{"compound": "rhombohedral Cu3FeLa4O12", "space_group": "R-3", "method": "r2SCAN+U", "K_0 [GPa]": 174}
{"compound": "trigonal AlGeSe", "space_group": "P-3m1", "method": "r2SCAN+rVV10", "K_0 [GPa]": 38}
{"compound": "Co2GaAs", "space_group": "P-6m2", "method": "r2SCAN meta-GGA", "K_0 [GPa]": 162}
{"compound": "CuPt-type In0.5Ga0.5P", "method": "r2SCAN meta-GGA", "K_0 [GPa]": 75}
{"compound": "Ba10(PO4)6S", "space_group": "P-3", "method": "r2SCAN meta-GGA", "K_0 [GPa]": 66}
{"compound": "trigonal Be3Fe", "space_group": "P3m1", "method": "r2SCAN meta-GGA", "K_0 [GPa]": 126}
{"compound": "cubic Co2Cu2Pd12S7", "space_group": "P-43m", "method": "r2SCAN meta-GGA", "K_0 [GPa]": 134}
{"compound": "beta-indium monoselenide", "space_group": "P6_3/mmc", "method": "r2SCAN+rVV10", "K_0 [GPa]": 28, "experiment": "InSe (R3m): bulk modulus 34.6 GPa (the Reuss average, a lower bound, from the elastic constants)"}
{"compound": "cubic CoHfNi4", "space_group": "F-43m", "method": "r2SCAN meta-GGA", "K_0 [GPa]": 202}
{"compound": "ZrTi3C2", "space_group": "P-3m1", "method": "r2SCAN meta-GGA", "K_0 [GPa]": 133}
{"compound": "cubic Bi4Lu3Ni3", "space_group": "I-43d", "method": "r2SCAN meta-GGA", "K_0 [GPa]": 82}
{"compound": "monoclinic AgCu3Ge2Ni2S8", "space_group": "P2", "method": "r2SCAN meta-GGA", "K_0 [GPa]": 79}
{"compound": "Y2CdS4", "space_group": "I-4m2", "method": "r2SCAN+rVV10", "K_0 [GPa]": 82}
{"compound": "keithconnite (Pd20Te7)", "method": "r2SCAN meta-GGA", "K_0 [GPa]": 124}
{"compound": "rhombohedral Cu4MgO8Rh3", "space_group": "R-3m", "method": "r2SCAN meta-GGA", "K_0 [GPa]": 166}
{"compound": "hexagonal B3Co4Ni3", "space_group": "P6_3mc", "method": "r2SCAN meta-GGA", "K_0 [GPa]": 234}